Computed values

formula & space group & method & remark & result & expt. \\
\hline
orthorhombic BaBr2 & Pnma & PET-MAD (a learned potential that was trained on r2SCAN), at its own relaxed structure and not DFT's & - & cell volume per atom 34.5 Å³/atom & volume 33.90 Å³/atom (diffraction) \\
Cu$_{2}$CoSnS$_{4}$ (copper cobalt tin sulfide) & I$\bar{4}$2m, tetragonal & revPBE+D3 & D3 may have made this false & formation energy -0.32 eV/atom & - \\
chalcopyrite CuAlS2 & I-42d & RPBE & - & a-axis lattice constant 5.398 Å; length of lattice vector c 10.640 Å & a = 5.334, c = 10.444 Å \\
Na$_{2}$Ta$_{4}$O$_{11}$ & R$\bar{3}$c, rhombohedral & AM05 & - & cell volume per atom 12.0 Å³/atom & volume 11.99 Å³/atom (diffraction) \\